| formula | symmetry | system | observed | functional | cell volume per atom [Å³/atom] |
|---|---|---|---|---|---|
| TiMoCo4 | F-43m | - | - | r²SCAN | 12 |
| BST 50/50 | Fm-3m | - | - | r²SCAN | 12 |
| alpha-tellurium(IV) oxide | - | - | volume 14.66 Å³/atom (diffraction) | PET-OMat-S (machine-learned potential) | 16 |
| ordered Cd0.2Zn0.8Se | R3m | biaxial ε_∥ = -1%, (0001) plane | - | GGA-PBEsol | 23 |